Simulation summary

According to r²SCAN, thorium hexaboride in Pm-3m (-0.8% (001) biaxial strain) (remark: without LO-TO splitting) has a top zone-centre optical mode of 1353 cm-1.
According to MACE-MPA-0 (machine-learned potential), γ-titanium monohydride in P42/mmc (+2.4% (001) biaxial strain) (remark: without LO-TO splitting) has a top zone-centre optical mode of 1411 cm-1.
At the MACE-MPA-0 (machine-learned potential) level, Pb2SnSe3 in P-3m1 (at 2 GPa) (remark: without LO-TO splitting) shows a top zone-centre optical mode of 166 cm-1.
According to MACE-MPA-0 (machine-learned potential), W2MnSi in Fm-3m (remark: not the ground state; without LO-TO splitting) has a top zone-centre optical mode of 277 cm-1.
According to EAM (force field), CoFe in Pm-3m (pressure: 6 GPa) (remark: without LO-TO splitting) has a top zone-centre optical mode of 306 cm-1.
At the rVV10 level, Sn5Ge3O8 in Imm2 (remark: without LO-TO splitting) shows a top zone-centre optical mode of 517 cm-1.
According to MACE-MPA-0 (machine-learned potential), Au3Cu3Sn5Sb in P3m1 (remark: without LO-TO splitting) has a top zone-centre optical mode of 201 cm-1.
At the GFN1-xTB (tight binding) level, indium monophosphide (remark: without LO-TO splitting) shows a top zone-centre optical mode of 333 cm-1. As measured, it has a highest zone-centre phonon of 302 cm⁻¹ (zinc blende, confocal micro-Raman).